Calculated properties

formula	symmetry	system	measured	theory	remark	result
rhombohedral ordered PbSe$_{0.5}$Te$_{0.5}$	R-3m	-	PbSe0.5Te0.5 (alloy, Fm-3m): band gap 0.3 eV (300 K, optical gap)	LDA	-	computed band-gap energy 0.4 eV
trigonal C$_5$Ge$_3$Si$_6$Sn$_2$	P3m1	-	-	LDA	doubtful: it includes the strain energy of another functional's geometry	ΔH$_f$ 0.3 eV/atom
rhombohedral C$_2$HfSi	R3m	-	-	r²SCAN	-	static ε$_r$ 15
rutile-type O$_2$W	-	-	O2W (P21/c): volume 11.09 Å³/atom (diffraction)	r²SCAN	-	average volume per atom 11 Å3/atom
ordered WSe$_{1.5}$Te$_{0.5}$	-	isolated sheet, -2% biaxial strain in its plane	-	LDA+SOC	doubtful	E$_{vac}$ − E$_{CBM}$ 4.1 eV
ReTe$_2$	-	isolated sheet	-	PBEsol	without LO-TO splitting	ω$_{max}$(Γ) 229 cm-1
L12-ordered Fe$_3$Pd	-	-	-	PBE	-	DOS near E$_F$ (about ±0.2 eV) 1.095 states/eV per atom; electron spin polarization in an energy window around E$_F$ -77.86 %; maximum site-projected spin moment 2.754 Bohr magnetons
cubic ordered In$_{0.75}$Ga$_{0.25}$P	P-43m	on the lattice of In3GaAs4	-	PET-OMAD-S (machine-learned potential)	-	longitudinal wave speed c$_L$ in a polycrystal 4.433 km/s; transverse sound velocity v$_t$ of the polycrystalline aggregate 2.739 km/s; Debye characteristic temperature from elastic data 300.5 K
rhombohedral Al$_3$BiO$_6$	R3	-	-	PBEsol	-	average volume per atom 10 Å3/atom
orthorhombic AgSScTe	Pmm2	-	-	PBEsol	-	average volume per atom 22 Å3/atom
trigonal CSSiZn	P3m1	-	-	RPBE	-	ΔH$_f$ -0.1 eV/atom
WMoSeTe2S	P3m1	+0.5% biaxial strain in the (0001) plane	-	r²SCAN	-	electron effective mass m* 0.87 mₑ
hexagonal BrIn$_2$P	P-6m2	-	-	rev-vdW-DF2	doubtful	electron effective mass m* 0.51 mₑ
1T-PdTe$_2$	-	at 3 GPa	-	PBEsol	-	DOS near E$_F$ (about ±0.2 eV) 0.480 states/eV per atom
layered perovskite MoO$_4$Sr$_2$	I4/mmm	-	-	PET-OMat-S (machine-learned potential)	-	average volume per atom 15 Å3/atom
orthorhombic BiLa$_2$Sb$_3$	Aem2	-2% biaxial strain in the (001) plane	-	LDA	doubtful	DOS near E$_F$ (about ±0.4 eV) 0.416 states/eV per atom
monoclinic ordered AlP$_{0.375}$As$_{0.625}$	P2	-	-	MACE-MPA-0+D3(BJ) (machine-learned potential)	-	bulk modulus B$_0$ 94 GPa
Cu3Au-type Cu$_3$Pd	-	-	volume 12.56 Å³/atom (diffraction)	PBEsol	-	average volume per atom 12 Å3/atom
Cd2Hg2Cl3I5	Pmm2	+2% biaxial strain in the (001) plane	-	PET-OMAD-S+D3(BJ) (machine-learned potential)	doubtful: it relaxed to a cell whose proportions differ from the given one's by over 8%	elastic strain energy 0.843 meV atom⁻¹; mean in-plane normal stress in the tension-positive convention 0.215 GPa
tetragonal Ba$_2$O$_6$RuTa	P4/mmm	-	-	MACE-MPA-0 (machine-learned potential)	-	C$_{44}$ 79.13 GPa
monoclinic Ge$_4$SSe$_2$Te	Pm	+3.6% uniaxial strain along [100]	-	GW (G0W0 from PBEsol)	-	computed band-gap energy 0.9 eV
orthorhombic CdO$_4$SnZn	Pmma	-	-	PBEsol	-	maximum distance from Sn to its first-shell neighbors 2.149 Å
MoNbSe$_2$Te$_2$	-	isolated sheet	-	PBE	doubtful	vacuum work function 4.9 eV
orthorhombic AlCoNb	Amm2	-1% uniaxial strain along [010]	-	PBEsol	-	maximum distance from Nb to its first-shell neighbors 3.249 Å; average transverse strain 0.220 %
orthorhombic AsLiO$_6$W	Imma	-	-	r²SCAN	-	harmonic average of the effective mass of holes over crystal directions 1.150 mₑ
AlGaN2	P3m1	-	-	LDA	-	computed band-gap energy 3.0 eV
BaSrZrPbO6	F-43m	-	-	r²SCAN	-	computed band-gap energy 2.9 eV
trigonal ordered WS$_{1.5}$Se$_{0.5}$	P3m1	+2.4% biaxial strain in the (0001) plane	-	MACE-MPA-0+D3(BJ) (machine-learned potential)	-	average volume per atom 19 Å3/atom
La2NiO4	I4/mmm	-	volume 13.61 Å³/atom (diffraction)	PBE	-	average volume per atom 15 Å3/atom
orthorhombic O$_3$PbSn	Amm2	-3.6% biaxial strain in the (001) plane	-	LDA	doubtful	elastic strain energy 35.54 meV atom⁻¹
orthorhombic AlGeTa$_2$	Immm	-	-	r²SCAN	-	average volume per atom 17 Å3/atom
trigonal FeKMo$_2$O$_8$	P-3m1	-	-	PBE+U	-	average volume per atom 17 Å3/atom